At the r2SCAN+rVV10 level, Al2 Te5 in I4/m shows a bulk modulus of 23 GPa.

According to DFT (r2SCAN), AlHF2 in C2/c has a bulk modulus of 41 GPa.

At the DFT (r2SCAN) level, Fe6 Ge1 Se4 Te4 in C222 shows a bulk modulus of 18 GPa.

When B2O3 (Cmc21) is measured, the bulk modulus is 169.9 GPa (XRD equation of state). According to DFT (r2SCAN), B2O3 in Imm2 has a bulk modulus of 156 GPa.

According to DFT (r2SCAN), Tc1 Ti3 Zn1 in I4mm has a bulk modulus of 144 GPa.

At the DFT (r2SCAN) level, As1 Ca2 K3 Mo2 O12 in C2/c shows a bulk modulus of 45 GPa.

At the r2SCAN+rVV10 level, K3As6P in P41 shows a bulk modulus of 16 GPa.

At the r2SCAN+rVV10 level, P6 Rb4 Se18 Th2 in P-1 shows a bulk modulus of 23 GPa.

According to DFT (r2SCAN), Ti5Ge3 in I4/mcm has a bulk modulus of 141 GPa.

At the DFT (r2SCAN) level, ordered CuSe0.5S0.5 in P4/nmm shows a bulk modulus of 30 GPa.

At the DFT (r2SCAN) level, ordered Mg0.875Zn0.125O in P4/mmm shows a bulk modulus of 170 GPa.

As measured, Sb2Se3 (Pnma) has a bulk modulus of 32.7 GPa (powder, pressure-volume equation of state). According to r2SCAN+rVV10, diantimony triselenide in P21/m has a bulk modulus of 27 GPa.

According to r2SCAN+rVV10, In1 Li1 Si1 in F-43m has a bulk modulus of 55 GPa.

At the DFT (r2SCAN) level, P2 S1 Y4 in R-3m shows a bulk modulus of 72 GPa.

According to DFT (r2SCAN), ZrGe2O6 in P42/mnm has a bulk modulus of 232 GPa.

According to DFT (LDA), Ba1 Cu1 Pd1 in P-6m2 has a bulk modulus of 63 GPa.

At the r2SCAN+rVV10 level, Ca2PrAs2Br in P-3m1 shows a bulk modulus of 45 GPa.

According to r2SCAN+rVV10, Cs4SnTe4 in P-43n has a bulk modulus of 14 GPa.

According to r2SCAN+rVV10, zinc tin nitride in Pmc21 has a bulk modulus of 157 GPa.

At the r2SCAN+U level, Bi3Fe2GaO9 in Cc shows a bulk modulus of 112 GPa.

According to r2SCAN+rVV10, Pt1 S4 Se4 Sn3 in P-3m1 has a bulk modulus of 37 GPa.

According to DFT (r2SCAN), As2 Cd3 Ga2 P2 S4 Si2 in P2 has a bulk modulus of 49 GPa.

According to DFT (r2SCAN), Ag2 Si2 Sr1 in I4/mmm has a bulk modulus of 78 GPa.

According to DFT (r2SCAN), Be3 Si1 Ti2 in P63/mmc has a bulk modulus of 145 GPa.

According to DFT (r2SCAN), Cl3 Cs2 F1 Ge1 in Pnma has a bulk modulus of 14 GPa.

According to DFT (r2SCAN), Ni1 Pd3 Si4 in P21/m has a bulk modulus of 167 GPa.

According to DFT (r2SCAN), B1 Pd3 in Pnma has a bulk modulus of 192 GPa.

Experimentally, SrGeO3 (Pm-3m) has a bulk modulus of 194 GPa (powder X-ray diffraction in a diamond anvil cell). At the DFT (r2SCAN) level, strontium metagermanate in P-1 shows a bulk modulus of 72 GPa.

At the DFT (r2SCAN) level, PtTl2 in I4/mcm shows a bulk modulus of 75 GPa.

According to DFT (r2SCAN), Mn1 O3 Zn1 in R3c has a bulk modulus of 221 GPa.

Experiment gives SnO2 (Pbcn) a bulk modulus of 199 GPa (powder, X-ray diffraction in a diamond anvil cell). At the DFT (r2SCAN) level, α-PbO2-type SnO2 in Pbcn shows a bulk modulus of 200 GPa.

According to DFT (r2SCAN), B16 Dy3 Mn4 Na1 in Pm has a bulk modulus of 192 GPa.